With HSE06, we obtain for PaO₂F (Cmcm, no. 63) a theoretical energy band gap of 4.69 eV. Calculations on CsMn₄AsSe₃ (Amm2, no. 38) with r2SCAN+rVV10 yield a theoretical energy band gap of 1.33 eV. With PBE, we obtain for elpasolite Rb₂NaCrF₆ a theoretical energy band gap of 2.32 eV. With r2SCAN, we obtain for Gd₄Ga₂O (I4/mmm, no. 139) a theoretical energy band gap of 0.00 eV. Calculations on Ca₃LaBi₃ (R3c, no. 161) with HSE06 yield a theoretical energy band gap of 0.42 eV. With HSE06, we obtain for LiVN₂ (P4₁2₁2, no. 92) a theoretical energy band gap of 1.84 eV. Calculations on LiP (Pna21) with HSE06 yield a theoretical energy band gap of 1.86 eV. With PBEsol, we obtain for Na₃Ca(SO₄)₂F (I222, no. 23) a theoretical energy band gap of 5.17 eV. With HSE06, we obtain for Cs₂Pd (P6₃/mmc, no. 194) a theoretical energy band gap of 1.43 eV. Calculations on (N₃S₄)(NO₃) (Cm, no. 8) with r2SCAN+D4 yield a theoretical energy band gap of 1.41 eV. Calculations on Tl2Bi2MnSe5 (R-3m) with r2SCAN+rVV10 yield a theoretical energy band gap of 0.00 eV. Calculations on BaZrS₃ (Pm-3m, no. 221) with HSE06 yield a theoretical energy band gap of 1.21 eV. In experiments on BaZrS3 (distorted perovskite, Pnma), the band gap is 1.85 eV (ceramic, optical measurement). With HSEsol, we obtain for Na₃TaSe₄ (I-43m, no. 217) a theoretical energy band gap of 2.37 eV. Calculations on Sc₂C (P-3m1, no. 164) with r2SCAN yield a theoretical energy band gap of 0.00 eV. Calculations on Ti₂Se (R3m, no. 160) with HSE06 yield a theoretical energy band gap of 0.00 eV. With r2SCAN, we obtain for V₂Sb (I4/mmm, no. 139) a theoretical energy band gap of 0.00 eV. Calculations on LiGaBO₃ (P-1, no. 2) with HSE06 yield a theoretical energy band gap of 5.31 eV. With r2SCAN, we obtain for KPtAs (P213) a theoretical energy band gap of 0.00 eV. Calculations on Pb₂OF₂ (P4₂/mcm, no. 132) with HSE06 yield a theoretical energy band gap of 3.72 eV. With HSE06, we obtain for AgBiTe₂ (R-3m, no. 166) a theoretical energy band gap of 0.37 eV. Experiment gives AgBiTe2 (rocksalt (B1), Fm-3m) a band gap of 0.3 eV. With HSE06, we obtain for Ca3CdS4 (Pm-3m) a theoretical energy band gap of 1.18 eV. Calculations on NiP₂O₆ (P-31m, no. 162) with r2SCAN+U yield a theoretical energy band gap of 4.53 eV. With PBE, we obtain for RbYTe2 (R-3m) a theoretical energy band gap of 1.36 eV. Calculations on RbH2PO4 (P1) with HSE06 yield a theoretical energy band gap of 6.83 eV. Calculations on K2BaTiSe4 (Fddd) with PBE yield a theoretical energy band gap of 1.84 eV. Calculations on Cs2Ag2F9 (C2/m) with r2SCAN+rVV10 yield a theoretical energy band gap of 0.83 eV. Calculations on KHP₂O₆ (P1, no. 1) with r2SCAN yield a theoretical energy band gap of 6.03 eV. Calculations on B3 AlP with r2SCANh yield a theoretical energy band gap of 2.40 eV. When it is measured, the band gap is 2.45 eV (300 K, indirect absorption edge). With PBE, we obtain for nitratine (NaNO₃) (R-3c, no. 167) a theoretical energy band gap of 3.04 eV. With HSE06, we obtain for Be2NH (Pna21) a theoretical energy band gap of 4.79 eV. Calculations on ordered HgTe₀.₅S₀.₅ (P3₂21, no. 154) with HSE06 yield a theoretical energy band gap of 1.37 eV. With r2SCAN+U, we obtain for Ra₂FePdO₆ (C2/m, no. 12) a theoretical energy band gap of 0.87 eV.